Calculated properties

LDA run on (100) orthorhombic Ge2HfPt surface [Pmn21], 7.6 Å film (remark: doubtful: it includes the strain energy of another functional's geometry) finished: surface energy γ = 1.77 J/m2
PBEsol run on orthorhombic AlGaInP3 [Imm2] (remark: doubtful) finished: CBM effective mass = 0.17 m0
PBE run on (110) cubic FLaO surface [F-43m], 8.2 Å film finished: nearest-neighbor distance averaged over all atoms = 2.357 Å, vertical distance between the film's topmost and bottommost nuclei = 6.627 Å, smallest interatomic separation = 2.259 Å
r²SCAN run on monoclinic ordered Sn0.5GeSi1.5N4 [Pm], Al dopant on a Si site (Al_Si) (site 2 of 3), 1 in 9 finished: total spin moment ms of the cell = 0.993 Bohr magnetons, largest on-site spin moment = 0.225 Bohr magnetons
PBE run on TiTaSi4 [F222], neutral Ta-on-Ti antisite, 36-atom cell finished: density of states within about 0.4 eV of the Fermi energy = 0.296 states/eV per atom
r²SCAN run on monoclinic BiSb3Te6 [Cm], neutral Te vacancy (V_Te) (site 2 of 6), 30-atom cell finished: density of states within about 0.4 eV of the Fermi energy = 0.118 states/eV per atom
PBE run on NbP [P-6m2] (remark: doubtful) finished: density of states within about 0.2 eV of the Fermi energy = 0.263 states/eV per atom
PBEsol run on Fe3Ge [Pm-3m] finished: density of states within about 0.4 eV of the Fermi energy = 0.826 states/eV per atom, spin polarisation near the Fermi level = -49.62 %, largest on-site spin moment = 2.155 Bohr magnetons; vs experiment: ordered moment 2.2 μB (for Fe, magnetization and Mossbauer spectroscopy)
PBE run on (11-20) trigonal Al2GaSiSr surface [P-3m1], 4.2 Å film finished: density of states within about 0.2 eV of the Fermi energy = 0.796 states/eV per atom
LDA run on rhombohedral ordered In0.5Ga0.5S [R3m], two-dimensional (2D) nanosheet, 4 layers (remark: doubtful) finished: EA = 5.50 eV
PBEsol run on AgSc, (110) surface slab, about 7 Å thick, with La for the outermost Sc finished: density of states within about 0.2 eV of the Fermi energy = 1.204 states/eV per atom
LDA run on (11-20) rhombohedral ordered In0.5Al0.5Sb surface [R3m], 11.1 Å film finished: surface energy γ = 0.59 J/m2